{"formula": "CS2", "sg": "P42/mnm", "xc": "evGW0@r²SCAN", "calculated bandgap [eV]": 5.80}
{"formula": "Cd3SiS2F6", "sg": "P-3m1", "xc": "DD-r²SCANH", "calculated bandgap [eV]": 5.19}
{"formula": "BaCdAsF", "sg": "P4/nmm", "xc": "evGW0@PBEsol", "calculated bandgap [eV]": 1.66}
{"formula": "InAlN2", "sg": "P3m1", "xc": "GW (G0W0@HSE06)", "calculated bandgap [eV]": 2.55, "lab value": "Al0.5In0.5N (alloy, wurtzite, P63mc): optical gap 2.56 eV (film, sputtered on sapphire, degenerate n-type 10^20-10^21 cm-3, Burstein-Moss shifted)"}
{"formula": "NaAlSiO4", "sg": "I-4", "case": "I-4 order with 100% unlike pairs", "xc": "GGA-PBEsol", "calculated bandgap [eV]": 4.88}
{"formula": "NaSn2Te3", "sg": "Immm", "xc": "GGA-PBEsol", "calculated bandgap [eV]": 0.00}
{"formula": "Zr6PdSe2", "sg": "P-62m", "case": "P = 5 GPa", "xc": "HSE", "calculated bandgap [eV]": 0.00}
{"formula": "Sr2Pd3CuBi4", "sg": "P-4m2", "xc": "HISS", "calculated bandgap [eV]": 0.00}
{"formula": "Nb2V3Fe", "sg": "R-3m", "case": "+1.6% biaxial strain parallel to (0001)", "xc": "r²SCAN", "calculated bandgap [eV]": 0.00}
{"formula": "Sr2TiNbO6", "sg": "C2/m", "xc": "PBEsol+DMFT", "calculated bandgap [eV]": 0.00}
{"formula": "alpha-cristobalite germania", "sg": "P4_12_12", "case": "-0.8% uniaxial strain parallel to [110]", "xc": "r²SCAN", "calculated bandgap [eV]": 4.20, "lab value": "unstrained GeO2 (rutile, P42/mnm): band gap 4.6 eV (single crystal, spectroscopic ellipsometry)"}
{"formula": "Pb3S2Se", "sg": "P6_3/mmc", "xc": "DD-r²SCANH", "calculated bandgap [eV]": 2.02}
{"formula": "MnCoPd2Ni8", "sg": "P-1", "case": "+2.4% biaxial strain in the (001) plane, other dimensions held", "xc": "GGA-PBEsol", "calculated bandgap [eV]": 0.00}
{"formula": "Pt4Rh2NiAl7", "sg": "C2/m", "xc": "HSE", "calculated bandgap [eV]": 0.00}
{"formula": "Ba2Pt3CuSn4", "sg": "P-4m2", "case": "P = 0.5 GPa", "xc": "HSE", "calculated bandgap [eV]": 0.00}
{"formula": "Sn3Zr2SSe9", "sg": "P3m1", "case": "+3% uniaxial strain parallel to [11-20]", "xc": "HSEsol", "calculated bandgap [eV]": 0.81}